First-principles data

compound; symmetry; case; functional; remark; result; expt.
TaW2Mo; C2/m; C2/m ordered phase, 44% dissimilar pairs; PET-OMat-S (machine-learned potential); -; volume per atom 16.5 Å^3/atom; -
VSeTe; P-6m2; biaxially strained by -2.4% in the (0001) plane; LDA; -; magnetization M 0.23 Bohr magnetons per atom; -
CrMn2GaN; P4/mmm; -; LDA; -; "unit-cell edge length a 3.716 Å; cell length c 7.408 Å; density ρ 7.972 g/cm³; mean nearest-neighbour distance 2.001 Å"; -
InBi; Fm-3m; -; PBEsol; -; volume per atom 29.9 Å^3/atom; InBi (P4/nmm): volume 29.88 Å³/atom (diffraction)
EuSrNb4O12; Amm2; -; PBE+U; -; volume per atom 14.4 Å^3/atom; -
PbFeZr2O6; P4/mmm; -; PBEsol; -; "density ρ 6.529 g/cm³; mean nearest-neighbour distance 2.202 Å; unit-cell edge length a 4.102 Å; cell length c 8.185 Å; average Fe-site bond length (12 nearest neighbors) 2.851 Å"; -
VNbO4; Cmmm; biaxially strained by +1% in the (010) plane; PBEsol; -; volume per atom 10.9 Å^3/atom; -
Gd4Rh4Si3; C2/c; -; PBE+U; -; "unit-cell edge length a 20.82 Å; lattice constant b 5.579 Å; cell length c 7.775 Å; angle β between the conventional lattice vectors a and c 109.0 deg"; -
AsS (arsenic(II) sulfide); Fm-3m; -; LDA; doubtful; "density of states within about 0.2 eV of the Fermi energy 0.617 states/eV per atom; mean Fermi velocity ⟨v_F⟩ 11.83 10⁵ m/s"; -
GaAlSb2; Cm; +2.4% [100] uniaxial strain; PBEsol; -; volume per atom 29.3 Å^3/atom; -
TeSe5; P1; -; PBEsol; without LO-TO splitting; highest optical phonon frequency at Γ 205 cm⁻¹; -
WMo3Se4Te4; Imm2; biaxially strained by +1.5% in the (010) plane; rVV10; -; "unit-cell edge length a 3.526 Å; lattice constant b 27.44 Å; cell length c 6.089 Å; density ρ 7.316 g/cm³; mean nearest-neighbour distance 2.645 Å; shortest W–neighbor distance in the first coordination shell 2.597 Å"; -